Computed values

AlB2-type MnB2, neutral B-site vacancy, 24-site supercell | GGA-PBE | density of states within about 0.4 eV of the Fermi level 0.335 states/eV per atom | net spin moment of the cell 0.001 μB | largest spin moment on one atom 2.211 μB
Y-Pd compound Y3Pd4 (space group R-3) | optB88-vdW | density of states within about 0.4 eV of the Fermi level 0.524 states/eV per atom
YBe2N2Br (space group P-6m2), Se on the Br site, 1-in-4 replacement | GGA-PBE (remark: doubtful: the average over energy may be far from the value at the Fermi level itself, and can even change the other way) | density of states within about 0.4 eV of the Fermi level 0.259 states/eV per atom
scandium sulfide ScS (space group Immm), Zr on the Sc site, 12.5% Zr doping, -0.75% biaxial strain in the (110) plane | GGA-PBEsol | density of states within about 0.4 eV of the Fermi level 0.505 states/eV per atom
Hf-Zr-W compound HfZrW4 (space group F-43m) | GGA-PBE | density of states within about 0.4 eV of the Fermi level 0.474 states/eV per atom
rutile VO2 (space group P42/mnm), N substituting for O, 1 in 16 | GGA-PBEsol | density of states within about 0.4 eV of the Fermi level 0.538 states/eV per atom | spin polarisation near the Fermi level 66.74 % | net spin moment of the cell 6.81 μB | largest spin moment on one atom 0.735 μB
WTaSSe3 (space group P3m1), neutral antisite W on the Se sublattice (site 1 of 3), 24-site supercell | optB88-vdW | density of states within about 0.4 eV of the Fermi level 0.504 states/eV per atom
hafnium zirconium nitride Hf3ZrN4 (space group Cmmm), neutral Hf-site vacancy (site 1 of 2), 32-site supercell | GGA-PBE | density of states within about 0.4 eV of the Fermi level 0.272 states/eV per atom
Ta3Nb2C5 (space group Cm) | PW91 | density of states within about 0.4 eV of the Fermi level 0.742 states/eV per atom
cobalt boride Co2B (space group I4/mcm) | GGA-PBEsol | density of states within about 0.4 eV of the Fermi level 1.034 states/eV per atom | spin polarisation near the Fermi level -51.63 % | largest spin moment on one atom 1.044 μB [observed: ordered moment 0.764 μB (for Co, saturation magnetization)]
Ta-Nb-Fe compound Ta3Nb3Fe7 (space group R3m) | r²SCAN | density of states within about 0.4 eV of the Fermi level 0.875 states/eV per atom | spin polarisation near the Fermi level 11.62 % | largest spin moment on one atom 2.667 μB
magnesium copper sulfide MgCu5S6 (space group Cm), Al on the Cu site (site 1 of 5), with 20% aluminum | GGA-PBE | density of states within about 0.4 eV of the Fermi level 0.623 states/eV per atom